Computed values

Calculations on the Na-S defect in Al$_{32}$In$_4$N$_{36}$ with HSE06 momentum matrix elements and transition energies yield a radiative capture coefficient C$_n$ of 0.130 10⁻¹³ cm³/s. With DFT-PBEsol, we obtain for Au impurity in Cu at 410 °C and −1.5 GPa (remark: positive pressure is hydrostatic tension) a ΔV$_{rel}$(solute) of 6.63 Å3 and a ν$_0$ of 2.92 THz. With vdW-DF-cx, we obtain for CaPbCl$_4$ in C2/m a density of 3.61 g/cc and a decomposition energy (negative if stable) of 44 meV atom⁻¹. Calculations on Sc2Rh3Si5 in C2/c with DFT-r2SCAN yield a volume per atom of 15.4 Å³/atom. Calculations on InAlO$_3$ in Pnma with a hybrid's calculation of manganese's light (HSE06 ΔSCF on r2SCAN+U's structure, scaled to measurement) yield a Mn⁴⁺ ²E emission energy of 1.80 eV. Calculations on PbAlF$_5$ in C2/c with DFT-r2SCAN yield a density of 5.98 g/cc, a decomposition energy (negative if stable) of 34 meV atom⁻¹ and an atomization energy per atom of 4.84 eV per atom. With DFT-PBE, we obtain for BaZrCu$_4$ in P6/mmm a magnetization M of 0.00 Bohr magnetons per atom. Calculations on LiBaPtGe in P2$_1$/m with DFT-PBE yield a formation energy from the elements of -0.61 eV per atom. With r2SCAN+rVV10, we obtain for NaLaSiSe$_4$ in Ama2 a density of 4.63 g/cc, a decomposition energy (negative if stable) of -9 meV atom⁻¹ and an atomization energy per atom of 4.41 eV per atom. Calculations on L12 Pt3Pb in Pm-3m with DFT-PBE yield a magnetization M of 0.00 Bohr magnetons per atom. Calculations on Ba$_2$Sc$_3$Rh$_9$ in Immm with DFT-r2SCAN yield a density of 8.40 g/cc, a decomposition energy (negative if stable) of 186 meV atom⁻¹, an atomization energy per atom of 5.05 eV per atom and a density of states at the Fermi level of 0.88 per eV per atom. Calculations on Ba$_3$AgTaO$_6$ in R$\bar{3}$c with DFT-HSE06 yield a calculated minimum direct energy gap of 4.35 eV. Calculations on the (10-11) surface of La3Mg3Ni2Al in P-62m (no spin) with DFT-r2SCAN yield an electron work function of 3.17 eV. Calculations on LiSnIO$_6$ in P312 with DFT-HSE06 yield a calculated bandgap energy of 2.58 eV. With PBE-D3, we obtain for (methylamino)trimethylsilane at 180 °C an E$_{saddle}$ (oxide) of 0.29 eV, an energy of reaction on the oxide of -0.71 eV and a log₁₀(selectivity for oxide) of 9.07. With DFT-PBE, we obtain for Hg$_7$In$_2$Te$_{10}$(001) surface in P$\bar{4}$m2 an electron work function of 5.13 eV.